formula, symmetry, case, theory, remark, result, experimental value
In₂NP, P3m1, -, rSCAN, -, E_form -0.06 eV/atom, -
Cs2SCl4Br2, I4/mmm, -, WC, -, electron band mass 0.52 m0, -
CdHgC₄N₄S₄, I-4, "ε_[100] = -1.5%, uniaxial", PBEsol, doubtful: the cell isn't fully relaxed, ε(0) 5.8, -
Ga₅PAs₄, I-4, -, MACE-MPA-0 (machine-learned potential), -, lowest q = 0 optical phonon frequency ν_opt (minus sign if imaginary) 88.13 cm^-1, -
CuY₂Te, R3m, -, r2SCAN, -, density 5.718 g cm⁻³; mean nearest-neighbour distance 2.919 Å; unit-cell edge length a 4.173 Å; unit-cell parameter c 21.32 Å; mean Cu-site bond distance (CN = 6) 2.846 Å, -
Zn₂CaPBr₃, Pm, -, LDA, -, lowest q = 0 optical phonon frequency ν_opt (minus sign if imaginary) 44.32 cm^-1, -
AlAs, P4₂/mnm, "ε_[110] = -2.4%, uniaxial", PET-OMat-S (machine-learned potential), -, cell volume per atom 24.4 Å³ per atom, unstrained AlAs (F-43m): volume = 22.67 Å³/atom (diffraction)
InSc₆YN₈, Cmmm, -, PET-MAD-S 1.6 (machine-learned potential), -, lowest q = 0 optical phonon frequency ν_opt (minus sign if imaginary) 133.3 cm^-1, -
Y₂CaSbN, P4/mmm, -, r2SCAN+SOC, -, cell volume per atom 22.0 Å³ per atom, -
CdCuAgGeSe₂S₂, C2, -, vdW-DF2, -, E_form -0.42 eV/atom, -
MgCdTe2, Cm, -, HSE06, -, computed bandgap energy 2.33 eV, -
Y2S2Te, P-3m1, -, r2SCANh, -, computed Eg^dir 2.989 eV, -
SrBa₂As₂, P-3m1, -, PET-OMAD-S (machine-learned potential), -, cell volume per atom 35.1 Å³ per atom, -
ZnMo₃, Pm-3n, -, PBEsol, "doubtful: the average over energy may be far from the value at the Fermi level itself, and can even change the other way", DOS within ~0.2 eV of EF 0.656 states/eV per atom, -
Zr₃LuN₄, Pm-3m, -, LAK, -, DOS within ~0.2 eV of EF 0.279 states/eV per atom, -
ZnKP, P-6m2, -, r2SCAN, -, cell volume per atom 24.2 Å³ per atom, ZnKP (P63/mmc): volume = 24.48 Å³/atom (diffraction)
monoclinic Ga₂O₃, -, (100) plane strained biaxially by +2.4%, r2SCAN+D4, without LO-TO splitting, ω_max(Γ) 744 cm^-1, "unstrained Ga2O3 (β, C2/m): highest zone-centre phonon = 766.7 cm⁻¹ (298 K, Ag(10), highest Raman-active mode)"
Al₆WMoTi₄, C2/m, -, PET-OMAD-S (machine-learned potential), -, bulk elastic modulus 131 GPa, -
SnCu₂BaS₃Se, P1, -, PET-MAD-S 1.6 (machine-learned potential), -, cell volume per atom 24.9 Å³ per atom, -
Al₅P₂As₃, I-4m2, -, HSE06, -, computed Eg^dir 2.280 eV, -
NbTa₃N₄, Pmm2, -, r2SCAN, -, cell volume per atom 10.8 Å³ per atom, -
SrY2O4, Fd-3m, -, r2SCAN+rVV10, -, E_form -3.66 eV/atom, -
SiGe, P3m1, (0001) plane strained biaxially by +4.5%, GFN1-xTB (tight binding), -, cell volume per atom 24.8 Å³ per atom, -
Sn2MoS3Te3, P3m1, -, rVV10, -, E_form -0.21 eV/atom, -